Formula & Space group & System & Theory & Remark & Result & observed \\
\hline
TiCu2Al & P4/mmm & - & RPBE & - & DOS within ~0.2 eV of E_F 0.902 states/eV per atom; average electron speed at the Fermi level 3.270 10⁵ m/s & - \\
K4TiSe4 & P-43m & - & PBEsol & - & theoretical energy band gap 2.1 eV & - \\
BaCaHf2O6 & Pm & - & PBEsol & - & CBM effective mass 0.54 mₑ & - \\
Sn2SiC & R3m & at 4 GPa & r2SCAN+rVV10 & - & DOS within ~0.2 eV of E_F 0.377 states/eV per atom; average electron speed at the Fermi level 7.846 10⁵ m/s & - \\
Zn2SSe & P3m1 & +1% biaxial strain in the (0001) plane & PBE & - & mean atomic volume 22 Å3/atom & - \\
hcp Ru & P63/mmc & -2.4% biaxial strain in the (11-20) plane & WC & without LO-TO splitting & highest optical phonon frequency at Γ 309 cm-1 & - \\
MgAgN & Pnma & - & PBEsol & - & DOS within ~0.4 eV of E_F 0.166 states/eV per atom & - \\
NaZnAs & P4/nmm & +1.5% biaxial strain in the (001) plane & PBE & - & mean atomic volume 21 Å3/atom & - \\
Li5NbO5 & C2/m & - & PBE & - & density 3.169 g/cm3; avg. NN distance r_NN 1.972 Å; unit-cell parameter a 9.770 Å; b 4.033 Å; c-axis length 5.832 Å; interaxial angle β in the conventional cell 108.8 ° & - \\
tetragonal barium acetylide & I4/mmm & - & r2SCAN & doubtful: the cell is unstable against strain in DFT & elastic constant C11 73.05 GPa; elastic constant C12 32.37 GPa; elastic constant C13 13.93 GPa; elastic constant C33 143.1 GPa; elastic constant C44 -0.97 GPa & - \\
GeBi4Te7 & P-3m1 & - & PBEsol & doubtful: it includes the strain energy of another functional's geometry & formation energy -0.2 eV/atom & formation enthalpy -191 kJ/mol (quantitative DTA) \\
Ag4AuNiSn2 & P-4m2 & - & PBE & - & theoretical energy band gap 0.0 eV & - \\
Fe3Sn & Fm-3m & - & PBEsol & - & DOS within ~0.2 eV of E_F 0.887 states/eV per atom; average electron speed at the Fermi level 3.301 10⁵ m/s; electron spin polarization in an energy window around E_F -42.52 %; highest spin magnetic moment among all atomic sites 2.625 μ_B & Fe3Sn (D0_19, P63/mmc): ordered moment 2.27 μB (for Fe, 77 K) \\
Co2BeGa & Fm-3m & on the lattice of Co2MnGa & PBEsol & - & average electron speed at the Fermi level 3.592 10⁵ m/s; highest spin magnetic moment among all atomic sites 0.000 μ_B; unscreened plasma energy averaged over polarisation directions 4.935 eV; orientationally averaged ρλ figure of merit 10.12 10⁻¹⁶ Ω m² & - \\
tetragonal BFO & - & - & rev-vdW-DF2 & - & mean atomic volume 13 Å3/atom & BiFeO3 (R3c): volume 12.40 Å³/atom (10 K, diffraction) \\
CoNiSi4 & R-3m & +3% uniaxial strain along [0001] & PBEsol & - & DOS within ~0.2 eV of E_F 0.186 states/eV per atom; energy difference ΔE with respect to the unstrained lattice 8.460 meV atom⁻¹ & - \\
Si3GeSn2 & Imm2 & - & HSE06 & - & theoretical E_g (direct) 0.811 eV & - \\
LaBiCr2O6 & R3 & at 5 GPa & PBE & - & CBM effective mass 0.53 mₑ & - \\
Mg5ZnSe6 & Cmmm & - & r2SCAN & - & harmonic mean of the directional hole effective masses 0.508 mₑ & - \\
BiSbSeTe2 & Cm & +2% biaxial strain in the (001) plane & PET-MAD-S 1.6+D3(BJ) (machine-learned potential) & - & energy difference ΔE with respect to the unstrained lattice 3.192 meV atom⁻¹; mean in-plane stress (negative in compression) 0.779 GPa & - \\
GaAlP2 & Cm & - & r2SCAN & - & density 3.231 g/cm3; avg. NN distance r_NN 2.362 Å; unit-cell parameter a 20.01 Å; b 3.854 Å; c-axis length 6.345 Å; interaxial angle β in the conventional cell 90.00 ° & - \\
GaAlNAs & R3m & - & PBE & - & formation energy -0.2 eV/atom & - \\
ScLaInAlO6 & R3 & - & SevenNet-l3i5 (machine-learned potential) & - & bulk modulus B 149 GPa & - \\
MoNbCN & R3m & at 9 GPa & PBE & - & unit-cell parameter a 3.110 Å; c-axis length 15.13 Å; density 8.447 g/cm3; avg. NN distance r_NN 2.130 Å; shortest Nb–X distance (X in the first shell) 2.175 Å; largest Nb–ligand distance in the first coordination shell 2.196 Å & - \\